[r2SCAN] Cs3MgInSn3 (space group P21/m): density = 3.98 g/cm³, energy above competing phases = 30 meV/atom, cohesive energy = 2.31 eV/atom
[r2SCAN] Co1 In2 Ir3 Ni1 (space group Cm, monoclinic): calculated band gap = 0.00 eV
[r2SCAN+DMFT at 600 K with a fixed double counting, paramagnetic] Zr2Mn3Si (space group P63/mmc), double counting: fixed, bands: r2scan, kelvin: 600: paramagnet's gap by DMFT = 0.0 eV, mass enhancement by DMFT = 1.50, electronic heat capacity coefficient γ by DMFT, per formula unit = 19.4 mJ/(mol K²), paramagnet's largest lasting local moment along one axis by DMFT = 0.51 μB, largest instantaneous local moment along one axis by DMFT = 2.02 μB
[r2SCAN] F1 Rb1 (space group Cmcm, orthorhombic), (1 1 1) facet (remark: perhaps lowered by a distortion): surface energy = 0.26 J/m²
[HSE06] Al2 Mn1 Te4 (space group P-3m1, trigonal): calculated band gap = 0.88 eV
[r2SCAN+rVV10] Zr2SnO6 (space group P-1): volume = 11.8 Å³ per atom
[r2SCAN+rVV10] Bi2 O7 W1 (space group I4mm, tetragonal): energy of formation = -1.41 eV per atom
[r2SCAN+U] Co2 Li4 Na2 O5 (space group Pmn2_1, orthorhombic): net moment = 0.00 μB per atom
[r2SCAN+rVV10] Se3 V2 (space group R-3c, rhombohedral): energy of formation = -0.96 eV per atom
[r2SCAN+rVV10] F7 Nb1 Sc1 (space group C2/m, monoclinic): calculated least direct gap = 1.60 eV
[r2SCAN] Cs2 F1 I1 (space group P4/nmm, tetragonal): bulk modulus = 12 GPa
[r2SCAN] Co3 Ge1 (space group P4/mmm, tetragonal): volume = 11.5 Å³ per atom
[r2SCAN] Nb2Fe (space group P-3m1): net moment = 0.00 μB per atom
[r2SCAN+U] Cr1 F4 Zn1 (space group P3, trigonal): energy of formation = -2.63 eV per atom
[r2SCAN] Mg2 N3 Nb1 (space group Cmc2_1, orthorhombic): energy of formation = -1.20 eV per atom
[r2SCAN+rVV10] O6 Si1 Sn2 (space group Pnnm, orthorhombic): energy of formation = -2.17 eV per atom
[r2SCAN] Co8 Mn3 Si4 Ti1 (space group Pm-3m, cubic), (2 2 1) facet: surface energy = 2.70 J/m²
[r2SCAN] Si3 Zr1 (space group I4/mmm, tetragonal): volume = 15.7 Å³ per atom
[HSEsol] Cl6 Cs1 Mn1 Tl1 (space group F-43m, cubic): net moment = 0.00 μB per atom
[r2SCAN] In3 O6 Y1 (space group C2, monoclinic): density = 6.48 g/cm³, energy above competing phases = 20 meV/atom, cohesive energy = 5.17 eV/atom
[r2SCAN+U] Ba2 Mn1 O6 Ta1 (space group I4/mmm, tetragonal): largest atomic moment = 3.34 μB, magnetisation = 0.00 T, lead of parallel spins over the best other order = -9 meV per magnetic atom
[r2SCAN] Ga1 Ni1 (space group C2/m, monoclinic): volume = 13.2 Å³ per atom [observed: Ga1 Ni1 (Pm-3m): volume = 12.02 Å³/atom (diffraction)]
[r2SCAN+rVV10] Ga1 Hf1 O6 Sb1 (space group P-31c, trigonal): energy of formation = -2.23 eV per atom
[r2SCAN] AgTiNbO5 (space group C2/m): net moment = 0.00 μB per atom